* Co$_2$GeSi [P2$_1$, no. 4]: DFT (LDA) V/N 10.9 Å³ per atom
* Ba2YTaO6 [Fm-3m]: DFT-PBEsol bulk modulus B$_0$ 150 GPa; vs experimental value: bulk modulus 157 GPa (powder, synchrotron X-ray diffraction in a diamond anvil cell)
* BaCaTi2O6 [P4/mmm], +1.5% biaxial strain in the (001) plane: DFT-PBEsol electron effective mass 0.56 m0
* Ni$_2$Ge [P6$_3$/mmc, no. 194], at the lattice parameters of Pd$_2$Ge: DFT-PBE average nearest-neighbor distance ⟨d$_{NN}$⟩ 2.612 Å, average distance from the Ni site to its first coordination shell 2.802 Å
* VBr$_3$, nanosheet, isotropic in-plane strain of +1%: hybrid DFT (HSE06) theoretical energy gap 2.28 eV
* BaHgO$_2$ [R$\bar{3}$m, no. 166], [1$\bar{1}$00] axis strained uniaxially by +1.6%: DFT-PBE electron effective mass 0.58 m0
* CdCl$_2$, nanosheet: PBEsol+D3 direction-averaged hole mass m$_h$ (harmonic mean) 0.954 m0, average in-plane Young's modulus of the sheet 29.48 N/m
* NaCl-type VH: MACE-MPA-0 (machine-learned potential) (remark: doubtful: the cell is unstable against strain in DFT) Voigt–Reuss–Hill shear modulus 34.12 GPa, VRH-averaged elastic modulus E 96.58 GPa, elastic constant C$_{11}$ 211.8 GPa, elastic constant C$_{12}$ 178.6 GPa, elastic constant C$_{44}$ 55.09 GPa, polycrystalline Poisson's ratio ν (Hill average) 0.415
* CdMnCl4, sheet, -1% uniaxial strain in its plane, at right angles to a shortest lattice vector: DFT-PBE E$_{vac}$ − E$_{VBM}$ 6.52 eV
* Mg$_2$Hg$_2$SeTe$_3$ [Fmm2, no. 42]: DFT-PBE V/N 34.1 Å³ per atom
* B$_4$N$_2$PAs [Imm2, no. 44]: PBE+D3(BJ) (remark: without LO-TO splitting) maximum zone-center phonon frequency (no LO-TO splitting) 1338 1/cm
* Nb4AsP3 [Cc], Cc order with 38% unlike pairs: DFT (LDA) (remark: doubtful: it includes the strain energy of another functional's geometry) energy relative to the ordered C2 structure -5.921 meV per atom